Computed values

Within DFT-LDA, Pb3SnO4 [P4mm, tetragonal] is found to have an atomic volume of 19 Å3/atom.
AlTiO3 [P3m1, trigonal] was studied in PBE+D3(BJ), where its atomic volume equals 11 Å3/atom.
Nb2TiWO8 [Cm, monoclinic] was studied in r2SCAN meta-GGA, where its atomic volume equals 13 Å3/atom.
MoNbN2 [P3m1, trigonal] (at 10 GPa) was studied in MACE-MPA-0 (machine-learned potential), where its atomic volume equals 12 Å3/atom.
lithium indium oxide [I41/amd, tetragonal] was studied in DFT (PBEsol), where its atomic volume equals 11 Å3/atom.
Within DFT (PBEsol), ordered Mo0.25W0.75 [Fm-3m, cubic] is found to have an atomic volume of 16 Å3/atom.
ZrO2 [P42/nmc] was studied in PBEsol+U, where its atomic volume equals 11 Å3/atom. Measurements on it find a volume of 11.16 Å³/atom (diffraction).
Within DFT (PBE), Ag4In2SnSb [Pmm2, orthorhombic] is found to have an atomic volume of 23 Å3/atom.
Na3VAs2Cl2 [Fmm2, orthorhombic] (at 2 GPa) was studied in vdW-DF-cx, where its atomic volume equals 23 Å3/atom.
Within MACE-MPA-0 (machine-learned potential), ordered Sr0.5Ba0.5RuO3 [P4/mmm, tetragonal] is found to have an atomic volume of 13 Å3/atom.
Within SevenNet-l3i5 (machine-learned potential), YTaAg2Cu8 [R3m, rhombohedral] (-2% biaxial strain in the (0001) plane) is found to have an atomic volume of 14 Å3/atom.
Within rev-vdW-DF2, ordered Ge0.5Si0.5C [P-6m2, hexagonal] (P-6m2 order with 0% unlike pairs) is found to have an atomic volume of 15 Å3/atom.
lutetium tantalate [P21, monoclinic] was studied in PW91, where its atomic volume equals 12 Å3/atom. In the lab, LuTaO4 (P2/c) shows a volume of 11.92 Å³/atom (diffraction).
ilmenite-type MnSnO3 [R-3] (-1.5% biaxial strain in the (0001) plane) was studied in rigid-ion Morse (force field), where its atomic volume equals 12 Å3/atom. Experiment gives unstrained MnSnO3 (R-3) a volume of 12.02 Å³/atom (diffraction).
Cu2SnS3 [Cm] (Imm2 order) was studied in DFT (PBE), where its atomic volume equals 21 Å3/atom. Experimentally, Cu2SnS3 (Cc) has a volume of 20.06 Å³/atom (293 K, diffraction).
Within DFT (PBEsol), Lu2Pt8GaSb [R3m, rhombohedral] (at 20 GPa) is found to have an atomic volume of 16 Å3/atom.